Computed values

Q: What does HSE give for lithium indium selenide (LiInSe2) (P-3m1)?
A: The computed Eg^dir is 2.38 eV.
As measured, LiInSe2 (Pna21) has a band gap of 2.85 eV.

Task: estimate the GGA-PBE result for yttrium gold germanide (YAuGe) (P6_3mc).
Answer: formation energy per atom -0.9 eV atom⁻¹

Task: estimate the HSE result for SnK2As2S6 (P-3).
Answer: computed Eg^dir 2.11 eV

Q: What does r²SCAN give for manganese iron boride (MnFe3B) (Pbcm)?
A: The mean atomic volume is 11 Å³/atom.

Q: What does r2SCAN+rVV10 give for bismuth indium telluride (BiInTe3) (R3m)?
A: The ρ_calc is 7.08 g/cm³, the energy above the lowest-energy combination of other phases is 20 meV per atom and the cohesive energy of the solid is 2.86 eV atom⁻¹.

Task: estimate the r2SCAN+U result for monoclinic brownmillerite Fe2BiKO5.
Answer: computed Eg^dir 2.97 eV
In the lab, Fe2BiKO5 (orthorhombic, brownmillerite family, Pna21) shows a band gap of 1.59 eV (direct).

Q: What does RPBE give for La2NaPS2 (P-3m1) (compare: mixture)?
A: The electronic band gap from the Hammer–Hansen–Nørskov (RPBE) functional is 1.27 eV.

Task: estimate the r²SCAN result for YbCdGe (P-62m).
Answer: mean atomic volume 22 Å³/atom

Q: What does r²SCAN give for strontium iron palladium oxide (SrFe2PdO5) (P4/mbm)?
A: The ρ_calc is 6.06 g/cm³, the energy above the lowest-energy combination of other phases is 118 meV per atom and the cohesive energy of the solid is 4.97 eV atom⁻¹.

Q: What does r²SCAN give for PuCrH8 (P4/nnc)?
A: The ρ_calc is 6.80 g/cm³, the energy above the lowest-energy combination of other phases is 133 meV per atom and the cohesive energy of the solid is 2.65 eV atom⁻¹.

Q: What does GGA-PBE give for GdPd3 (Pm-3m)?
A: The modulus of elasticity in shear is 52 GPa and the Young's modulus E is 137 GPa.

Q: What does r²SCAN give for orthorhombic MgSiO3 perovskite?
A: The net spin moment is 0.0 μ_B/atom.

Q: What does r²SCAN give for Sn2AlPO6 (P-31c)?
A: The formation energy per atom is -2.1 eV atom⁻¹.

Task: estimate the r²SCAN result for copper technetium oxide (CuTcO4) (R3).
Answer: formation energy per atom -1.2 eV atom⁻¹

Q: What does r²SCAN give for Z-phase NbCrN?
A: The mean atomic volume is 11 Å³/atom.
Experimentally, it has a volume of 11.36 Å³/atom (diffraction).

Q: What does r²SCAN give for SrRaAt4 (Pm)?
A: The ρ_calc is 6.16 g/cm³ and the energy above the lowest-energy combination of other phases is 30 meV per atom.

Task: estimate the r2SCAN+rVV10 result for rubidium silver tantalum sulfide (Rb2AgTaS4) (Fddd).
Answer: formation energy per atom -1.2 eV atom⁻¹

Task: estimate the r²SCAN result for rubidium silver oxide (Rb3AgO2) (C2/c).
Answer: net spin moment 0.0 μ_B/atom

Task: estimate the r2SCAN+rVV10 result for TaLiOF4 (P4/n).
Answer: bulk modulus K 36 GPa

Q: What does r²SCAN give for NiOs2O6 (P-31c)?
A: The mean atomic volume is 10 Å³/atom.

Task: estimate the r2SCAN+rVV10 result for rubidium manganese copper antimonide (RbMn2CuSb2) (I4/mmm).
Answer: net spin moment 0.0 μ_B/atom

Q: What does r²SCAN give for NiPd3S4 (P42/m)?
A: The formation energy per atom is -0.5 eV atom⁻¹.

Task: estimate the r²SCAN result for KTaO3 (Pm-3m).
Answer: ρ_calc 7.01 g/cm³, energy above the lowest-energy combination of other phases -98 meV per atom and cohesive energy of the solid 6.37 eV atom⁻¹
In experiments on KTaO3 (Pm-3m), the density is 7.022 g/cm³ (cubic perovskite, calculated from crystal structure).

Q: What does HSE give for bismuth zirconium fluoride (BiZrF7) (Cmcm)?
A: The computed band-gap energy is 6.6 eV.